1. Pb3HgTe4 (P4/mmm, no. 123): GFN1-xTB (tight binding) isotropic shear modulus μ (Hill approximation) 43.80 GPa, E_Hill 112.7 GPa, stiffness matrix element C11 149.6 GPa, stiffness matrix element C12 118.8 GPa, stiffness matrix element C13 -1.29 GPa, stiffness matrix element C33 257.9 GPa
2. fcc Ag, -0.75% isotropic strain within the (111) plane: HSE average DOS within approximately ±0.2 eV of the Fermi level 0.237 states/eV per atom, mean Fermi velocity ⟨v_F⟩ 16.11 10⁵ m/s
3. tetragonal Cr2B: WC mean atomic volume 9.2 Å3/atom [experiment: volume 9.67 Å³/atom (diffraction)]
4. La2Rh4CuBi3 (P-4m2, no. 115): HSE formation enthalpy -0.68 eV per atom
5. Ir5CuAl4 (P4/mmm): MACE-MPA-0 (machine-learned potential) isotropic shear modulus μ (Hill approximation) 111.6 GPa, E_Hill 292.4 GPa, stiffness matrix element C11 367.4 GPa, stiffness matrix element C12 204.3 GPa, stiffness matrix element C13 198.5 GPa, stiffness matrix element C33 368.9 GPa
6. Cu4MnSi2S7 (C2, no. 5): GGA-PBEsol effective mass of electrons 2.42 m0
7. PbHgSe2 (Amm2, no. 38): r2SCAN+rVV10 longest Se–X distance (X = first-shell neighbor) 2.972 angstrom
8. PbSnS3 (Pm-3m, no. 221), at a pressure of 12 GPa: LDA incompressibility 123 GPa